[DFT (PBEsol)] cubic Ge6Ir7Mn4 (Im-3m) (remark: not the ground state): mean density of states in a window of roughly ±0.4 eV centred on EF = 0.607 states/eV per atom, spin polarization around the Fermi energy = 16.62 %, maximum spin magnetic moment on a single atom = 3.829 μ_B; vs measured: ordered moment = 4.11 μB (for Mn, 10 K, neutron powder diffraction)
[r²SCAN+rVV10] zinc-blende CdS (F-43m), Ir substituting for Cd, 1 in 16: calculated largest gap near EF = 0.606 eV, calculated energy of the lowest unoccupied state relative to the highest occupied state = 0.606 eV; vs measured: undoped CdS (sphalerite, F-43m): band gap = 2.42 eV (298 K)
[HISS] ScZrTiAl (P4/nmm): mean density of states in a window of roughly ±0.4 eV centred on EF = 0.691 states/eV per atom
[DFT (r2SCAN)] monoclinic Al3InP4 (Cm), (010) surface plane, 9.8 Å thick layer: γ_surf = 0.84 J m-2
[GW (G0W0 from PBE)] orthorhombic Al2GaN3 (Immm): calculated band-gap energy = 4.15 eV; vs measured: Al2GaN3 (alloy, P63mc): band gap = 4.87 eV (film, optical transmittance and reflectance)
[PBEsol+DMFT] rock salt GaN, Co substituting for Ga (CoGa), x_Co = 25%: largest long-lived d-shell local moment in the paramagnetic state = 1.617 μ_B, largest instantaneous d-shell moment m_inst = 2.028 μ_B
[DFT (r2SCAN)] orthorhombic Al5Cu2Ni3 (Cmmm): cell volume per atom = 12.2 Å³ per atom
[DFT-LDA] NbRhAl2 (P4/mmm), (110) surface, 6.2 Å film: WF = 4.61 eV
[hybrid DFT (HSE06)] A15 PdV3, Ca substituting for vanadium (Ca(V)), x_Ca = 8.33%: mean density of states in a window of roughly ±0.4 eV centred on EF = 0.794 states/eV per atom
[PET-OMAD-S (machine-learned potential)] orthorhombic B2CY (Pbam), P substituting for B (PB) (next to 1 B and 2 C), 1 of 16 replaced: substitution energy E_sub = 1.14 eV
[HSE03] orthorhombic InScTe3 (Cmc21), isolated sheet, 2-layer-thick film: electron affinity = 4.45 eV
[hybrid DFT (HSE06)] tetragonal FeSc4Zn3 (P4/mmm): calculated band-gap energy = 0.00 eV